{"formula": "B19 IrMo", "xc": "r2SCAN", "wavenumber shift per unit pressure of the highest-lying mode [cm-1/GPa]": 1.7, "Grüneisen constant of the highest-frequency vibration": 2.47, "minimum mode Grüneisen parameter for frequencies at or above 50 cm-1": 1.8, "bulk modulus [GPa]": 331}
{"formula": "Pt₂ThGe₂", "sg": "P4/nmm", "xc": "r2SCAN", "remark": "In frozen waves, with the same functional and other k-points, the mode nearest to the one at 12 cm⁻¹ lies at 7i, so that frequency is doubtful", "wavenumber shift per unit pressure of the highest-lying mode [cm-1/GPa]": 3.2, "Grüneisen constant of the highest-frequency vibration": 2.08, "minimum mode Grüneisen parameter for frequencies at or above 50 cm-1": 1.4, "bulk modulus [GPa]": 160}
{"formula": "wolframite nickel(II) tungstate", "xc": "r2SCAN+U", "wavenumber shift per unit pressure of the highest-lying mode [cm-1/GPa]": 3.5, "Grüneisen constant of the highest-frequency vibration": 0.69, "minimum mode Grüneisen parameter for frequencies at or above 50 cm-1": -0.37, "bulk modulus [GPa]": 173, "expt.": "bulk modulus 137 GPa (monoclinic wolframite, powder, high-pressure synchrotron XRD)"}
{"formula": "CuZrGeAs", "sg": "P4/nmm", "xc": "r2SCAN", "wavenumber shift per unit pressure of the highest-lying mode [cm-1/GPa]": 3.1, "Grüneisen constant of the highest-frequency vibration": 1.64, "minimum mode Grüneisen parameter for frequencies at or above 50 cm-1": 1.25, "bulk modulus [GPa]": 125}